At the DFT-PBEsol level, Ti3CrAl2C2 (space group P3m1) shows a density of states within about 0.4 eV of the Fermi energy of 0.484 states/eV per atom.
At the DFT-r2SCAN level, Ca substituting for Au in Au (space group Fm-3m) (1.85% Ca) shows a density of states within about 0.4 eV of the Fermi energy of 0.277 states/eV per atom.
According to SCAN, HfRuRhIn (space group F-43m) has a density of states within about 0.4 eV of the Fermi energy of 0.184 states/eV per atom.
According to DFT-PBEsol, HfTi3C2N2 (space group Pmmm) has a density of states within about 0.4 eV of the Fermi energy of 0.297 states/eV per atom.
According to DFT-r2SCAN, the V(Au)^{0} defect (site 2 of 2) in MnAu2Ga (space group Pmmm) (32-site supercell) has a density of states within about 0.4 eV of the Fermi energy of 0.362 states/eV per atom, a net spin magnetisation per cell of 0.041 μB and a largest on-site spin moment of 4.278 μB.
According to DFT-r2SCAN, AlB2-type MnB2 (remark: not the ground state) has a density of states within about 0.4 eV of the Fermi energy of 0.405 states/eV per atom, a spin polarisation near the Fermi level of 42.74 % and a largest on-site spin moment of 2.896 μB. When it is measured, the ordered moment is 2.6 μB (powder, for Mn, neutron diffraction).
At the r2SCAN+D3(BJ) level, the In(Sn) defect in Ti2NbSn (space group Fm-3m) (1-in-8 replacement) shows a density of states within about 0.4 eV of the Fermi energy of 0.731 states/eV per atom.
At the DFT-r2SCAN level, the Ga(Rh)^{0} defect (5-fold site) in Sr2Rh3CuGa4 (space group P-4m2) (30-site supercell) shows a density of states within about 0.4 eV of the Fermi energy of 0.491 states/eV per atom.
At the DFT-PBEsol level, Cu substituting for Mg in Mg4Rh7As6 (space group Im-3m) (1 in 8) shows a density of states within about 0.4 eV of the Fermi energy of 0.348 states/eV per atom.
According to DFT-r2SCAN, Y3Zn4Al7 (space group P-1) has a density of states within about 0.4 eV of the Fermi energy of 0.338 states/eV per atom.
According to AM05, Cu4AlInS6 (space group Cm) has a density of states within about 0.4 eV of the Fermi energy of 0.525 states/eV per atom.
According to optB88-vdW, the Br(Se) defect in Th3P4-type La3Se4 (1-in-16 replacement) has a density of states within about 0.4 eV of the Fermi energy of 0.610 states/eV per atom.